| compound | symmetry | experimental value | functional | formation energy [eV per atom] |
|---|---|---|---|---|
| trigonal As₂Mn₂O₇ | No. 162 | - | r2SCAN meta-GGA | -1.6 |
| Mn4Ni3Cu3Si2 | P-6m2 | - | r2SCAN meta-GGA | -0.3 |
| hexagonal LaMg₂ | No. 191 | - | r2SCAN meta-GGA | -0.1 |
| NaLi2NbO4 | Pmn21 | - | r2SCAN meta-GGA | -2.5 |
| orthorhombic CsPdRb | No. 62 | - | r2SCAN meta-GGA | 0.1 |
| orthorhombic B₆LaV₂ | No. 71 | - | DFT (PBE) | -0.7 |
| TiTaNb3Os3 | Pmma | - | r2SCAN meta-GGA | -0.4 |
| Rb2ScInCl6 | Fm-3m | - | r2SCAN+rVV10 | -2.1 |
| Bi2Cd3O6 | P-1 | - | r2SCAN meta-GGA | -1.2 |
| CuGa2Se4 | P-42m | - | r2SCAN meta-GGA | -0.5 |
| triclinic AlLiO₈Si₃ | No. 1 | - | r2SCAN meta-GGA | -3.0 |
| orthorhombic Gd₅P₃Se₃ | No. 47 | - | DFT (PBE) | -1.7 |
| tetragonal Ba₂Br₂O₄Pd₃ | No. 139 | - | HSE06 hybrid DFT | -1.4 |
| C3N4 | P-43m | - | r2SCAN meta-GGA | 0.7 |
| triclinic F₄MoNa | No. 2 | - | r2SCAN meta-GGA | -2.7 |
| hexagonal B₂Ta | No. 194 | B2Ta (P6/mmm): formation enthalpy = -209.2 kJ/mol (298 K) | DFT (PBE) | -0.7 |
| tetragonal CsNi₂Te₂ | No. 139 | - | r2SCAN meta-GGA | -0.5 |
| orthorhombic CrO₅V₂ | No. 36 | - | r2SCAN+U | -2.4 |
| hexagonal Ir₃Sc₃Ti₂ | No. 193 | - | r2SCAN meta-GGA | -0.9 |
| tetragonal Fe₃Ge₂Ni₃ | No. 115 | - | r2SCAN meta-GGA | -0.1 |
| tetragonal AlKO₆Si₂ | No. 80 | AlKO6Si2 (leucite, I41/a): formation enthalpy = -721.7 kcal/mol (298 K) | r2SCAN0 | -3.1 |
| orthorhombic Cu₂GeSe₃ | - | formation enthalpy = -174.5 kJ/mol, or -0.3014 eV/atom (298 K, EMF) | r2SCAN+rVV10 | -0.3 |
| TaW3C4 | P-6m2 | - | r2SCAN meta-GGA | -0.2 |
| hexagonal Al₂Ce | No. 191 | Al2Ce (Fd-3m): formation enthalpy = -150 kJ/mol (powder, 300 K, direct isoperibol calorimetry) | r2SCAN meta-GGA | -0.5 |